## hexagonal CdS(11-20) surface, 8.4 Å film
MACE-MPA-0 (machine-learned potential) results
surface energy: 0.28 J m⁻²

## InGaN2(11-20) surface (R-3m), 9.4 Å film
WC results
remark: doubtful: it includes the strain energy of another functional's geometry
surface energy: 1.73 J m⁻²

## Cd3F2Br4(100) surface (I4/mmm), 11.9 Å film
DFT-LDA results
calculated band-gap energy: 1.79 eV

## HfZrN2 (I41/amd)
PET-OMAD-S (machine-learned potential) results
E_f: -1.96 eV/atom

## ZnO(110) surface (F-43m), 8.1 Å film
PBEsol+U results
remark: doubtful: it includes the strain energy of another functional's geometry
surface energy: 1.08 J m⁻²

## ZrTiO4(100) surface (I-4m2), 7.8 Å film
HSE results
IP: 7.81 eV

## TiTa(010) surface (Cmmm), 13.7 Å film
GGA-PBEsol results
density of states within about 0.2 eV of the Fermi energy: 1.729 states/eV per atom

## GeSi7 (R3), neutral Si-on-Ge antisite, 32-atom cell
GGA-PBE results
density of states within about 0.4 eV of the Fermi energy: 0.117 states/eV per atom

## AlGa3O6 (R3)
GW (G0W0@PBE) results
calculated band-gap energy: 4.89 eV
lab value: Al0.5Ga1.5O3 (alloy, monoclinic beta, C2/m): band gap 5.15 eV (film, XPS energy loss onset)

## CaMgTi4O8 (Amm2)
revPBE results
E_f: -2.81 eV/atom

## zinc-blende ZnSe(110) surface, 14.2 Å film
GGA-PBE results
surface energy: 0.31 J m⁻²
lab value: surface energy 0.6 J/m² ((110) face, fracture energy, fracture experiments)

## BP (I-4m2), neutral P-on-B antisite, under +1.5% of biaxial strain in the (001) plane, 32-atom cell, B-rich
GGA-PBEsol results
remark: doubtful: it includes the strain energy of another functional's geometry
defect formation energy: 3.83 eV

## B3 AlSb, neutral Sb-on-Al antisite, 32-atom cell
GGA-PBEsol results
mean outward relaxation of the nearest neighbours around the defect: 0.263 Å
maximum host-atom displacement: 0.263 Å

## SrCu2Sb2 (P4/nmm), (100) surface, 9.0 Å film
PBEsol+D3(BJ) results
density of states within about 0.2 eV of the Fermi energy: 0.429 states/eV per atom

## W4Ge3Si5 (Amm2)
r2SCAN+SOC results
density of states within about 0.4 eV of the Fermi energy: 0.151 states/eV per atom

## WAl2(100) surface (Cmmm), 5.5 Å film
optB88-vdW results
remark: doubtful: it includes the strain energy of another functional's geometry
surface energy: 1.85 J m⁻²

## NiRuCuAl (F-43m), Pd incorporated on the Ni sublattice, 1 in 8
GGA-PBEsol results
remark: doubtful: it includes the strain energy of another functional's geometry
substitution energy E_sub: 0.10 eV

## InScN2 (P3m1), neutral vacancy on the In sublattice, 36-atom cell
GGA-PBEsol results
total spin moment ms of the cell: 3 μ_B
max. atomic spin moment ms: 0.435 μ_B

## GaAl6As7 (Cm), Pb incorporated on the Al sublattice (site 5 of 6), 1 in 18
GGA-PBE results
remark: doubtful
total spin moment ms of the cell: 0.250 μ_B
max. atomic spin moment ms: 0.028 μ_B

## LiAuCuIn(110) surface (F-43m), 8.8 Å film
GGA-PBEsol results
surface energy: 0.90 J m⁻²

## Ti3CN2 (P-3m1)
GGA-PBEsol results
density of states within about 0.2 eV of the Fermi energy: 0.366 states/eV per atom
G_VRH: 205.3 GPa
E_VRH: 497.5 GPa
elastic modulus C11: 553.3 GPa
elastic modulus C12: 146.0 GPa
elastic modulus C13: 164.8 GPa

## Si7C6Ge (Cm)
optB88-vdW results
remark: doubtful: it includes the strain energy of another functional's geometry
E_f: -0.04 eV/atom

## InAl3PAs3 (Pm), neutral vacancy on the Al sublattice (site 2 of 3), 32-atom cell
DFT-LDA results
calculated maximum bandgap in the neighbourhood of the Fermi energy: 0.369 eV
calculated occupied-unoccupied gap: 0.000 eV

## Na2ThF6(10-10) surface (P-62m), 10.4 Å film
r²SCAN results
IP: 8.35 eV

## Ga4Sb3P (P-43m), Se incorporated on the Sb sublattice, 16.7% Se
r²SCAN results
length of lattice vector a: 5.946 Å
average distance from the dopant site to its 4 nearest neighbors: 2.610 Å
relative change in volume per atom: -0.839 %

## L12 Ni3Fe (Pm-3m)
EAM (force field) results
bulk modulus B0: 159 GPa

## AlGaP2 (P-4m2)
GGA-PBE results
frequency of the highest optical mode at Γ in the computed cell: 423.3 cm-1
E_mix (ref. AlP and GaP, both F-43m): 2.972 meV atom⁻¹

## Sn4SO3, sheet
HSE results
calculated band-gap energy: 2.50 eV

## GaAlSb2(11-20) surface (R3m), 11.0 Å film
r²SCAN results
CBM depth below vacuum: 4.08 eV

## Cs2NaLiH4O4 (Cm)
GGA-PBEsol results
remark: doubtful
hole effective mass (harmonic mean over directions): 1.985 m_0

## SrAl4(100) surface (I4/mmm), 8.8 Å film
GGA-PBEsol results
density of states within about 0.2 eV of the Fermi energy: 0.411 states/eV per atom

## Al4TaNb3Te16, sheet
GGA-PBE results
remark: doubtful: it includes the strain energy of another functional's geometry
alloy formation energy referenced to the corresponding AlNbTe4 and AlTaTe4 sheets: -0.318 meV atom⁻¹